L12-ordered Ni3Co
functional: PBEsol
density of states within about 0.4 eV of the Fermi energy: 1.373 states/eV per atom
spin polarization P close to the Fermi level: -72.76 %
highest spin magnetic moment among all atomic sites: 1.700 μ_B
observed: Ni3Co (alloy, Fm-3m): ordered moment = 1.9 μB (for Co, neutron diffuse scattering)

Sr5CaAg4Zn2 (C2/m)
functional: AM05
density of states within about 0.4 eV of the Fermi energy: 0.752 states/eV per atom

CoSn4 (Ccce, orthorhombic)
functional: LDA
density of states within about 0.4 eV of the Fermi energy: 0.432 states/eV per atom

BaSrCa4La2Ni2 (I4/mmm, tetragonal)
functional: r2SCAN+SOC
density of states within about 0.4 eV of the Fermi energy: 0.874 states/eV per atom

Rh3AgGa2 (P4/mmm, tetragonal)
functional: HSE06
density of states within about 0.4 eV of the Fermi energy: 0.322 states/eV per atom

titanium(IV) selenide (Pbcn, orthorhombic), biaxial ε_∥ = -0.8%, (001) plane
functional: vdW-DF-C09
remark: doubtful
density of states within about 0.4 eV of the Fermi energy: 0.411 states/eV per atom

CaAg2 (C2/m, monoclinic)
functional: PBEsol
density of states within about 0.4 eV of the Fermi energy: 0.386 states/eV per atom

Ca10MgCd (I4/mmm, tetragonal)
functional: v2-sregTM
density of states within about 0.4 eV of the Fermi energy: 1.008 states/eV per atom

AgCuAl4 (P4/mcc)
functional: rev-vdW-DF2
density of states within about 0.4 eV of the Fermi energy: 0.322 states/eV per atom

La2YO3 (C2/m, monoclinic)
functional: MS-PBEl
density of states within about 0.4 eV of the Fermi energy: 0.394 states/eV per atom

Au3SF2 (Immm)
functional: r2SCAN-L
density of states within about 0.4 eV of the Fermi energy: 0.235 states/eV per atom

W2Zr2S7Se (P3m1, trigonal)
functional: LDA
density of states within about 0.4 eV of the Fermi energy: 0.280 states/eV per atom

Al5InAs6 (P-31m, trigonal), -3% strain along [1-100], no Poisson relaxation
functional: LDA
density of states within about 0.4 eV of the Fermi energy: 0.291 states/eV per atom
strain energy: 6.754 meV/atom
axial stress under uniaxial loading (tensile positive): -3.932 GPa

rock-salt indium mononitride
functional: WC
density of states within about 0.4 eV of the Fermi energy: 0.147 states/eV per atom

Cu3HgAl8 (Pm-3m)
functional: PBEsol
remark: doubtful
density of states within about 0.4 eV of the Fermi energy: 0.292 states/eV per atom
formation energy referenced to the Fm-3m phases of HgAl2 and CuAl2: 3.15 meV/atom

HfZr2Ti6CN2 (Cm, monoclinic)
functional: r2SCAN
density of states within about 0.4 eV of the Fermi energy: 0.631 states/eV per atom
max. Γ phonon freq. (computed cell): 655.6 cm^-1
formation energy referenced to the C2/m phases of Zr3Ti6CN2 and Hf3Ti6CN2: -0.694 meV/atom